DFT results

When ordered In0.5Ga0.5N (P3m1) (at 6 GPa) is calculated with GW (G₀W₀@PBE), the computed band gap is 0.9 eV. As measured, In0.5Ga0.5N (alloy, wurtzite, P63mc) has a band gap of 1.75 eV (film, 295 K, optical absorption).

We ran DFT-PBE on delta2-MoN (uniaxially strained by +3% along [1-100]) and found that its lattice constant a is 2.917 Å, its lattice constant c is 5.643 Å, its density is 8.952 g/cm³, its mean distance to the nearest neighbour is 2.182 Å, its shortest distance from N to its first shell of neighbours is 2.182 Å and its longest distance from N to its first shell of neighbours is 2.191 Å. Experimentally, unstrained MoN (hexagonal) has a density of 9.2 g/cm³ (298 K).

We ran DFT-PBEsol on Pb2ZrTiO6 (P4/mmm) and found that its computed band gap is 1.6 eV.

We ran DFT-PBEsol on ZrRu6Si6 (P6/mmm) and found that its volume is 14 Å³ per atom.

We ran SevenNet-0 (machine-learned potential) on Mg3SeTe2 (I-4m2) and found that its elastic constant C44 is 17.82 GPa, its Poisson's ratio (Hill average) is 0.338, its longitudinal speed of sound in a polycrystal is 4.008 km/s, its transverse speed of sound in a polycrystal is 1.985 km/s and its elastic Debye temperature is 209.5 K.

We ran MACE-MPA-0 (machine-learned potential) on ZnSiN2 (P3m1) and found that its formation energy is -0.5 eV per atom.

When Zn5S4Se (R3m) is calculated with PET-OMAD-S (machine-learned potential), the shear modulus (Hill average) is 32.89 GPa and the Young's modulus (Hill average) is 85.72 GPa.

When ζ′-Ag2Ga is calculated with MACE-MPA-0 (machine-learned potential), the volume is 17 Å³ per atom.

When TaSi4C5 (P3m1) (under biaxial strain of +0.75% in the (0001) plane) is calculated with DFT-PBEsol, the density of states within about 0.2 eV of the Fermi level is 0.264 states/eV per atom, the energy relative to the unstrained cell is 1.889 meV/atom and the mean in-plane stress, positive in tension is 3.785 GPa.

When Sr3CoIrO6 (C2/c) is calculated with PBE+U, the largest spin moment on one atom is 2.650 μB. In the lab, Sr3CoIrO6 (R-3c) shows an ordered moment of 3.6 μB (for Co, 4 K, neutron powder diffraction).

When Ti3V2Ge3 (P6_3/mcm) (uniaxially strained by +1.6% along [0001]) is calculated with DFT-r2SCAN, the computed band gap is 0.0 eV.

When HfSnSi4Ge6 (C222) is calculated with DFT-PBE, the formation energy is 0.2 eV per atom.